Computed values

1. trigonal In7Bi2 (P-31m, no. 162): HLE17 (remark: doubtful) density of electronic states g(E) within roughly 0.2 eV on either side of the Fermi level 0.516 states/eV per atom
2. tetragonal Mo2B (I4/mcm), +0.5% biaxial strain in the (001) plane: r²SCAN computed band gap 0.0 eV; vs measured: unstrained Mo2B (I4/mcm): band gap 0 eV (a metal, no gap)
3. In2PdAu3Sn3 (P3m1): GGA-PBEsol average volume per atom 23 A^3/atom
4. trigonal Mo2ZrSe5Te (P3m1, no. 156): r2SCAN+rVV10 density of electronic states g(E) within roughly 0.2 eV on either side of the Fermi level 0.352 states/eV per atom
5. La2NiO4 (Cmce): PBEsol+DMFT maximum long-time d-shell magnetic moment in the paramagnetic phase 1.802 μ_B, maximum instantaneous local moment of a d shell 1.863 μ_B
6. trigonal Hg2MgSSe2 (P-3m1, no. 164), on the lattice of Cd2MgSSe2: GGA-PBEsol mean nearest-neighbour distance 2.716 Å, average of the 6 shortest interatomic distances from the Hg site 2.775 Å
7. tetragonal BaGaSiF (P4/nmm, no. 129), on the lattice of BaAlSiF: GGA-PBEsol computed band gap 0.0 eV
8. cubic perovskite TlNiF3: r2SCAN+SOC (remark: not the ground state) largest atomic spin magnetic moment 1.803 μ_B, magnitude of the largest atomic orbital magnetic moment 0.089 μ_B
9. orthorhombic Ni3Pd3Ga2 (Pmmm, no. 47): DFT-LDA (remark: doubtful: it includes the strain energy of another functional's geometry) ΔEf -0.4 eV/atom
10. monoclinic C5H10F6N2O4Se2 (P21/c, no. 14), on the lattice of C5H10F6N2O4S2: HSE06+D3(BJ) computed minimum direct band gap 5.579 eV
11. tetragonal Ca2SnPbAsP (P4mm, no. 99), +3% biaxial strain in the (001) plane: HSE average volume per atom 29 A^3/atom
12. Fe2Pt (C2/m), at 9 GPa: GGA-PBEsol average volume per atom 12 A^3/atom